{"formula": "Pb4S3Te", "sg": "C2/c", "xc": "PBEsol", "length of lattice vector a [Å]": 8.496, "b lattice parameter [Å]": 17.14, "unit-cell parameter c [Å]": 7.380, "density ρ [g cm⁻³]": 7.943, "average distance from each atom to its closest neighbor [Å]": 2.943, "conventional unit cell angle β [degrees]": 125.0}
{"formula": "Xe", "sg": "P63/mmc", "xc": "HSE06+D3", "length of lattice vector a [Å]": 4.674, "unit-cell parameter c [Å]": 7.634, "density ρ [g cm⁻³]": 3.019, "average distance from each atom to its closest neighbor [Å]": 4.674, "shortest distance between xenon and a neighbouring atom [Å]": 4.674, "experiment": "Xe (P63/mmc): a = 4.34 Å (film, 26 K); Xe (fcc, Fm-3m): density 3.77 g/cm³"}
{"formula": "TaHf2TiSi4", "sg": "Pmmm", "case": "+1.5% uniaxial strain along [100]", "xc": "r2SCAN", "length of lattice vector a [Å]": 3.777, "b lattice parameter [Å]": 4.628, "unit-cell parameter c [Å]": 7.464, "density ρ [g cm⁻³]": 8.885, "average distance from each atom to its closest neighbor [Å]": 2.629, "shortest Hf–X distance (X in the first shell) [Å]": 2.696}
{"formula": "ZnSiSe", "sg": "P3m1", "case": "at 1 GPa", "xc": "r2SCAN", "length of lattice vector a [Å]": 3.584, "unit-cell parameter c [Å]": 4.905, "density ρ [g cm⁻³]": 5.247, "average distance from each atom to its closest neighbor [Å]": 2.583, "⟨d⟩ from the Zn site to its 6 NNs [Å]": 2.662}
{"formula": "Al3PtMn2", "sg": "Pmmm", "case": "spins up-up-down-down", "xc": "PBEsol", "length of lattice vector a [Å]": 3.204, "b lattice parameter [Å]": 2.827, "unit-cell parameter c [Å]": 8.576, "density ρ [g cm⁻³]": 8.250, "average distance from each atom to its closest neighbor [Å]": 2.550}
{"formula": "CIN", "sg": "R3m", "case": "at 4 GPa", "xc": "HSE06+D3", "length of lattice vector a [Å]": 6.131, "unit-cell parameter c [Å]": 5.729, "density ρ [g cm⁻³]": 4.085, "average distance from each atom to its closest neighbor [Å]": 1.435, "shortest I–X distance (X in the first shell) [Å]": 1.994, "first-shell I bond distance (max.) [Å]": 1.994, "experiment": "CIN (hexagonal, R3m) at ambient pressure: a = 6.87, c = 6.02 Å"}
{"formula": "KAlTe2", "sg": "P42/m", "case": "-3% biaxial strain in the (001) plane", "xc": "HSE06", "length of lattice vector a [Å]": 7.674, "unit-cell parameter c [Å]": 6.405, "density ρ [g cm⁻³]": 2.829, "average distance from each atom to its closest neighbor [Å]": 2.832, "shortest K–X distance (X in the first shell) [Å]": 3.468, "first-shell K bond distance (max.) [Å]": 4.158}
{"formula": "Hf2TiPd2Ni2Sb4", "sg": "Pm", "case": "at 8 GPa", "xc": "r2SCAN", "length of lattice vector a [Å]": 6.592, "b lattice parameter [Å]": 4.004, "unit-cell parameter c [Å]": 7.509, "density ρ [g cm⁻³]": 10.24, "average distance from each atom to its closest neighbor [Å]": 2.558, "shortest Sb–X distance (X in the first shell) [Å]": 2.473}
{"formula": "TiZr4O5", "sg": "C2/m", "xc": "r2SCAN", "length of lattice vector a [Å]": 9.899, "b lattice parameter [Å]": 4.426, "unit-cell parameter c [Å]": 6.261, "density ρ [g cm⁻³]": 6.239, "average distance from each atom to its closest neighbor [Å]": 2.171, "conventional unit cell angle β [degrees]": 107.0}
{"formula": "TiNi2Pd", "sg": "P4/mmm", "xc": "r2SCAN", "length of lattice vector a [Å]": 3.713, "unit-cell parameter c [Å]": 3.654, "density ρ [g cm⁻³]": 8.954, "average distance from each atom to its closest neighbor [Å]": 2.605}
{"formula": "InScS2", "sg": "R3m", "case": "at 1 GPa", "xc": "HSE06", "length of lattice vector a [Å]": 3.707, "unit-cell parameter c [Å]": 22.50, "density ρ [g cm⁻³]": 4.166, "average distance from each atom to its closest neighbor [Å]": 2.712, "shortest In–X distance (X in the first shell) [Å]": 3.111, "first-shell In bond distance (max.) [Å]": 3.185}
{"formula": "C10H8Br2F2N2Pt", "sg": "P-1", "case": "at 0.5 GPa", "xc": "r2SCAN+rVV10", "length of lattice vector a [Å]": 6.613, "b lattice parameter [Å]": 7.267, "unit-cell parameter c [Å]": 7.365, "density ρ [g cm⁻³]": 3.151, "average distance from each atom to its closest neighbor [Å]": 1.289}
{"formula": "ReK2F6", "sg": "P-3m1", "xc": "PBEsol", "length of lattice vector a [Å]": 5.841, "unit-cell parameter c [Å]": 4.547, "density ρ [g cm⁻³]": 4.677, "average distance from each atom to its closest neighbor [Å]": 2.140, "experiment": "a = 5.834 Å (single crystal, 100 K, single-crystal X-ray diffraction)"}
{"formula": "Pt3Fe3V2", "sg": "Pmmm", "xc": "r2SCAN", "remark": "doubtful", "length of lattice vector a [Å]": 3.778, "b lattice parameter [Å]": 3.822, "unit-cell parameter c [Å]": 7.564, "density ρ [g cm⁻³]": 12.99, "average distance from each atom to its closest neighbor [Å]": 2.644}
{"formula": "BiCoRh2", "sg": "I4/mmm", "case": "spins parallel", "xc": "PBEsol", "length of lattice vector a [Å]": 4.021, "unit-cell parameter c [Å]": 7.454, "density ρ [g cm⁻³]": 13.05, "average distance from each atom to its closest neighbor [Å]": 2.741}
{"formula": "GaInB2P4", "sg": "C2", "case": "Amm2 order", "xc": "HSE06", "length of lattice vector a [Å]": 3.527, "b lattice parameter [Å]": 7.074, "unit-cell parameter c [Å]": 10.70, "density ρ [g cm⁻³]": 4.107, "average distance from each atom to its closest neighbor [Å]": 2.133}